Calculated properties

hybrid DFT (HSE06) predicts that In7P5As2 (I-4m2) has a computed minimum direct band gap of 1.058 eV.
TASK gives Sr4N2FBr (R-3m, No. 166) a computed minimum direct band gap of 3.189 eV.
hybrid DFT (HSE06) predicts that In8P7Sb (P-4m2) has a computed minimum direct band gap of 1.028 eV and a hole effective mass (harmonic mean over directions) of 0.169 m0.
r2SCAN+D3(BJ) gives CS2 (P42/mnm) a computed minimum direct band gap of 3.167 eV.
DFT (PBEsol) gives ordered Cd0.8Zn0.2Se (I-4, No. 82) a computed minimum direct band gap of 0.584 eV.
HISS predicts that C18H10Cl2 (P-1) (at 1 GPa) has a computed minimum direct band gap of 1.864 eV and a hole effective mass (harmonic mean over directions) of 2.565 m0.
HSE06+D3(BJ) gives CdAl2GeO6 (P-3m1, No. 164) a computed minimum direct band gap of 0.405 eV.
HSE12s gives the hafnium tin platinum selenide HfSnPtSe6 (P3m1, No. 156) a computed minimum direct band gap of 1.631 eV.
GW (G0W0 from r2SCAN) gives AgHgSI (Pmma, No. 51) (+2.4% biaxial strain in the (001) plane) a computed minimum direct band gap of 2.503 eV.
GW (G0W0 from r2SCAN) gives the calcium titanium oxide Ca3Ti2O7 (I4/mmm, No. 139) a computed minimum direct band gap of 4.118 eV. When Ca3Ti2O7 (Cmc21) is measured, the band gap is 3.94 eV (single crystal, 300 K, optical absorption).
DFT (r2SCAN) predicts that the lutetium silver molybdenum oxide LuAgMo2O8 (P-3m1, No. 164) (at 10 GPa) has a computed minimum direct band gap of 3.054 eV. Experiment gives LuAgMo2O8 (scheelite-type, I41/a) at ambient pressure a band gap of 3.08 eV.
GW (G0W0 from HSE06) predicts that InAlPAs (P3m1, No. 156) has a computed minimum direct band gap of 1.867 eV.
DFT (PBEsol) gives PbSnO3 (R-3) (at 6 GPa) a computed minimum direct band gap of 2.403 eV. When PbSnO3 (Fd-3m) at ambient pressure is measured, the band gap is 2.8 eV (powder, UV-vis diffuse reflectance).
hybrid DFT (HSE06) gives Ba8Sn3GeP8 (P1, No. 1) (-2.4% biaxial strain in the (001) plane, other dimensions held) a computed minimum direct band gap of 0.836 eV.
hybrid DFT (HSE06) predicts that Y2Sc3GaN6 (P4mm) (at 5 GPa) has a computed minimum direct band gap of 1.208 eV.
hybrid DFT (HSE06) gives the lanthanum copper zirconium sulfide La3CuZrS7 (P6_3, No. 173) (-1.2% biaxial strain in the (10-10) plane) a computed minimum direct band gap of 2.892 eV, a hole effective mass (harmonic mean over directions) of 1.144 m0, an energy difference ΔE with respect to the unstrained lattice of 1.766 meV atom⁻¹ and a mean in-plane stress σ∥ (positive = tensile) of -0.996 GPa.
HISS gives the lithium scandium rhodium antimonide LiScRhSb (F-43m, No. 216) a computed minimum direct band gap of 1.547 eV and a hole effective mass (harmonic mean over directions) of 0.264 m0.
hybrid DFT (HSE06) gives La2PbZrO6 (R3) a computed minimum direct band gap of 4.275 eV and a median of the energy distribution of optical transitions of 8.861 eV.
hybrid DFT (HSE06) gives stannite Cu2ZnSiTe4 (-3% uniaxial strain along [110]) a computed minimum direct band gap of 1.083 eV. Experiment gives unstrained Cu2ZnSiTe4 (stannite, I-42m) a band gap of 1.47 eV (300 K, direct).
DFT (r2SCAN) predicts that Sr2Ta2O7 (strontium pyrotantalate) (Cmc2_1, No. 36) (+1.5% uniaxial strain along [010]) has a computed minimum direct band gap of 3.404 eV. In experiments on unstrained Sr2Ta2O7 (Cmcm), the band gap is 4.6 eV (powder).
hybrid DFT (HSE06) gives AlSiSb (P3m1, No. 156) (+3% biaxial strain in the (11-20) plane, other dimensions held) a computed minimum direct band gap of 0.357 eV.
r2SCAN+D3(BJ) gives IF5 (Cmc21) (at 3 GPa) a computed minimum direct band gap of 5.012 eV.
LAK predicts that CSe2 (P42/mnm) has a computed minimum direct band gap of 2.631 eV.
DFT (PBEsol) predicts that ordered Mg0.5Zn0.5Se (I-42d, No. 122) has a computed minimum direct band gap of 1.864 eV.